Simulation summary

* Ni, +1.5% uniaxial strain along [111]: TPSS density of electronic states g(E) within roughly 0.2 eV on either side of the Fermi level 1.538 states/eV per atom, avg. Fermi velocity vF 2.929 10⁵ m/s, spin polarization near the Fermi level -78.91 %, largest on-site spin moment 0.659 μB, strain energy Es 2.339 meV/atom, σ_uniaxial (tensile > 0) 5.280 GPa; vs expt.: unstrained Ni (Fm-3m): ordered moment = 0.6 μB (for Ni, reduced to saturation at 0 K)
* HfNi4Hg (space group F-43m): DFT-HSE06 density of electronic states g(E) within roughly 0.2 eV on either side of the Fermi level 0.498 states/eV per atom, VRH shear modulus G 73.63 GPa, isotropic Young's modulus in the Voigt–Reuss–Hill (VRH) scheme 195.1 GPa, elastic tensor component C11 268.1 GPa, elastic tensor component C12 143.9 GPa, elastic tensor component C44 82.52 GPa
* tetragonal HfFeAl₅ (space group P4/mmm, #123), -2.4% biaxial strain in the (110) plane: DFT-HSE06 (remark: doubtful: the average over energy may be far from the value at the Fermi level itself, and can even change the other way) density of electronic states g(E) within roughly 0.2 eV on either side of the Fermi level 0.273 states/eV per atom
* Si4CSn3 (space group Pmm2): TM density of electronic states g(E) within roughly 0.2 eV on either side of the Fermi level 0.151 states/eV per atom
* tetragonal VRh (space group P4/mmm, #123): HISS density of electronic states g(E) within roughly 0.2 eV on either side of the Fermi level 0.727 states/eV per atom, avg. Fermi velocity vF 6.392 10⁵ m/s
* tetragonal Ti₂TaFe (space group P4/mmm, #123): DFT (LDA) density of electronic states g(E) within roughly 0.2 eV on either side of the Fermi level 0.871 states/eV per atom, avg. Fermi velocity vF 3.220 10⁵ m/s
* rhombohedral ZrIrNiSn (space group R3m, #160): DFT-r2SCAN density of electronic states g(E) within roughly 0.2 eV on either side of the Fermi level 0.732 states/eV per atom, avg. Fermi velocity vF 3.218 10⁵ m/s
* rhombohedral Nb₂Fe₃Ni (space group R3̄m, #166), spins parallel: DFT-PBEsol density of electronic states g(E) within roughly 0.2 eV on either side of the Fermi level 1.007 states/eV per atom, spin polarization near the Fermi level 23.21 %, largest on-site spin moment 1.143 μB
* trigonal NbZrVS₆ (space group P3m1, #156): r2SCAN+rVV10 density of electronic states g(E) within roughly 0.2 eV on either side of the Fermi level 0.396 states/eV per atom, spin polarization near the Fermi level 41.86 %, largest on-site spin moment 1.306 μB
* tetragonal W₅Mo₃ (space group P4/mmm, #123): MS-B86bl (remark: doubtful) density of electronic states g(E) within roughly 0.2 eV on either side of the Fermi level 0.438 states/eV per atom
* Bi-IV, -3% uniaxial strain along [010]: TM density of electronic states g(E) within roughly 0.2 eV on either side of the Fermi level 0.559 states/eV per atom
* tetragonal Co₃Ni₅ (space group P4/mmm, #123): PBEsol+SOC density of electronic states g(E) within roughly 0.2 eV on either side of the Fermi level 1.035 states/eV per atom, largest on-site spin moment 1.680 μB, magnitude of the largest atomic orbital magnetic moment 0.076 μB